r2SCAN gives monoclinic Ta4SrO8 (space group Cm, #8) a ΔHf of -2.94 eV per atom.
r2SCAN predicts that monoclinic Zr5N6 (space group C2/m, #12) has a bulk modulus of 219 GPa.
r²SCAN+U predicts that hexagonal Ni3B2O6 (space group P6/m, #175) (no spin) has an average volume per atom of 15.8 Å³/atom. Measurements on Ni3B2O6 (Pnnm) find a volume of 9.07 Å³/atom (diffraction).
r²SCAN+rVV10 predicts that tetragonal Ga2MgTe4 (space group P-42m, #111) has a bulk modulus of 35 GPa.
Boltzmann equation in r²SCAN predicts that tetragonal Al2Au2SrBa2O5 (space group I4/mmm, #139) has a proportion of κL due to wave-like phonon tunnelling at 300 K (Boltzmann equation, r2SCAN) of 11.00 %, an average frequency-normalised phonon broadening at 300 K at the r2SCAN level of 4.8 % and a direction-averaged lattice contribution to the thermal conductivity at 300 K from Boltzmann transport theory at the r2SCAN level of 2.40 W/m-K.
r²SCAN+rVV10 gives the (100) surface of MgSiN2 (space group P41212) a surface energy of 1.85 J m-2.
Meep, on r²SCAN with the gap of HSE06 predicts that Pd4O2BrCl3 (space group Imm2) has a wire grid polarizer contrast ratio at 193 nm of 44.5 dB and a transmission of the wire grid at 193 nm of 28 %.
r²SCAN+DMFT at 600 K with no U on the anions and a fixed double counting, paramagnetic, from the conductivity under 0.5 eV predicts that DyFe4Te4 (space group Cmmm) (double counting: fixed, bands: r2scan, kelvin: 600, wavelength: 5000) has a plasma energy ħω_p from σ1(ω) below 0.5 eV in dynamical mean-field theory of 2.16 eV.
r²SCAN+rVV10 gives KMgH3 (space group Pm-3m) a ΔHf of -0.38 eV per atom.
r2SCAN gives MgPtIn (space group F-43m) an average volume per atom of 21.0 Å³/atom.
r2SCAN gives tetragonal OsTaSb3 (space group P-4c2, #116) a bulk modulus of 122 GPa.
a learned potential, on a structure that the potential relaxed and DFT didn't predicts that orthorhombic InYTe3 (space group Cmc21, #36) has an equilibrium volume V0 from ML force field relaxation only (no DFT relaxation) of 35.44 Å³/atom, an energy of formation ΔEf from a machine-learned interatomic potential at the geometry optimized with that potential rather than DFT of -0.917 eV per atom and a machine-learned force field energy above the hull of competing phases (MLFF-optimised geometry, not optimised by DFT) of 124 meV per atom.
HSE06 gives LiAgTiO3 (space group C2/m) (remark: without LO-TO splitting) a highest optical phonon frequency at Γ of 752 1/cm.
Boltzmann equation in r²SCAN gives orthorhombic GaO (space group Pbca, #61) (temperature: 300) a direction-averaged lattice contribution to the thermal conductivity at 300 K from Boltzmann transport theory at the r2SCAN level of 23.28 W/m-K, a κ_lat along the lowest-conductivity axis (T = 300 K, r²SCAN) of 20.1 W/m-K, a ratio of κL in the most conductive direction to that in the least conductive at 300 K (Boltzmann transport, r²SCAN) of 1.26, a mean relative spectral width of the phonon modes at 300 K from Boltzmann transport theory at the r²SCAN level of 0.65 % and a proportion of κL due to wave-like phonon tunnelling at 300 K (Boltzmann equation, r2SCAN) of 0.69 %.
r²SCAN+rVV10 gives trigonal ZnSrSiS4 (space group P31, #144) a ΔHf of -1.34 eV per atom.
rev-vdW-DF2 gives monoclinic ordered Ta0.5Nb0.5Se3 (space group Pm, #6) a crystal density of 7.26 g/cm3, an energy relative to the most stable decomposition products of 32 meV per atom and a density of states at the Fermi level of 0.30 per eV per atom.